First-principles data

Sn<sub>6</sub>Te<sub>3</sub>Se<sub>2</sub> (space group C2/m) by PET-OMAD-S (machine-learned potential) => B<sub>0</sub> 37 GPa
VSnGe (space group P3<sub>2</sub>12) by PET-OMat-S (machine-learned potential) => B<sub>0</sub> 121 GPa
BiSb<sub>3</sub>Si<sub>6</sub>S<sub>18</sub> (space group P3) by PET-MAD-S 1.6 (machine-learned potential) => B<sub>0</sub> 19 GPa
HfZrW<sub>2</sub>Ag<sub>2</sub> (space group Imma) by PET-OMat-S (machine-learned potential) => B<sub>0</sub> 148 GPa
Sb<sub>2</sub>Te<sub>3</sub> (space group C2/m) by r²SCAN+D3(BJ) => B<sub>0</sub> 30 GPa [experiment: Sb2Te3 (R-3m): bulk modulus 30.2 GPa (powder, high-pressure X-ray diffraction)]
BaAu<sub>3</sub>Ge (space group P4/nmm) by PBEsol => B<sub>0</sub> 81 GPa
LaScAl2 (space group P4/mmm) by PBEsol => B<sub>0</sub> 65 GPa
K2LiAgSe2 (space group P-4m2) by r2SCAN => B<sub>0</sub> 30 GPa
InAlSe<sub>3</sub> (space group Cc) by PBEsol => B<sub>0</sub> 29 GPa
Pd<sub>5</sub>Sn (space group R32) by SevenNet-l3i5 (machine-learned potential) => B<sub>0</sub> 159 GPa
K<sub>3</sub>H<sub>2</sub>F (space group P-3m1) by r2SCAN => B<sub>0</sub> 20 GPa
NaZnHgGaO<sub>4</sub> (space group I-4) by MACE-MPA-0+D3(BJ) (machine-learned potential) => B<sub>0</sub> 91 GPa
Ti<sub>4</sub>Nb<sub>3</sub>Pt<sub>2</sub> (space group P-3m1) by PET-OMat-S (machine-learned potential) => B<sub>0</sub> 166 GPa
Rh<sub>3</sub>Ru<sub>4</sub>Ti (space group Pmm2) by PET-OMat-S (machine-learned potential) => B<sub>0</sub> 248 GPa
YRhZn<sub>3</sub>Cd (space group R3m) by PBEsol => B<sub>0</sub> 105 GPa
Cd<sub>5</sub>SeTe<sub>4</sub> (space group I-4m2) by PBEsol => B<sub>0</sub> 43 GPa
ZrTi3C2S2 (space group P3m1) by r2SCAN => B<sub>0</sub> 182 GPa
MoMnAs (space group F-43m) by PBEsol => B<sub>0</sub> 223 GPa
ZrTi<sub>2</sub>Pd<sub>4</sub>Sb<sub>4</sub> (space group I-42m) by PET-MAD-S 1.6 (machine-learned potential) => B<sub>0</sub> 100 GPa
MgOsO4 (space group P2/c) by MACE-MPA-0 (machine-learned potential) => B<sub>0</sub> 114 GPa
Cd<sub>2</sub>Hg<sub>3</sub>S<sub>3</sub>Se<sub>2</sub> (space group Imm2) by Stillinger-Weber (force field) => B<sub>0</sub> 60 GPa
Ca₂HFBrCl (space group I2₁2₁2₁, orthorhombic) by r²SCAN+D3(BJ) => B<sub>0</sub> 32 GPa
La<sub>2</sub>Ir<sub>2</sub>Al<sub>2</sub>Ga (space group C2/m) by PBEsol => B<sub>0</sub> 106 GPa
Ga<sub>5</sub>P<sub>2</sub>Sb<sub>3</sub> (space group Imm2) by PET-OMAD-S (machine-learned potential) => B<sub>0</sub> 58 GPa
Na3CrSiCO7 (space group P21/m) by PBEsol => B<sub>0</sub> 78 GPa
ordered Cs₀.₅Rb₀.₅SbS₂ (space group C2, monoclinic) by PBEsol => B<sub>0</sub> 15 GPa
HfPd<sub>5</sub>Al (space group P4/mmm) by HSE06 => B<sub>0</sub> 165 GPa
Co<sub>2</sub>Pt<sub>2</sub>Cu<sub>5</sub> (space group Imm2) by EAM (force field) => B<sub>0</sub> 166 GPa
CoPdNi<sub>2</sub>Si<sub>4</sub> (space group Pm) by SevenNet-0 (machine-learned potential) => B<sub>0</sub> 160 GPa
In3AlP2SbAs (space group Cm) by MACE-MPA-0 (machine-learned potential) => B<sub>0</sub> 60 GPa
CsRbCaCl<sub>4</sub> (space group I4mm) by PET-MAD-S 1.6 (machine-learned potential) => B<sub>0</sub> 19 GPa
CdNiF<sub>4</sub> (space group Cmmm) by PBEsol => B<sub>0</sub> 103 GPa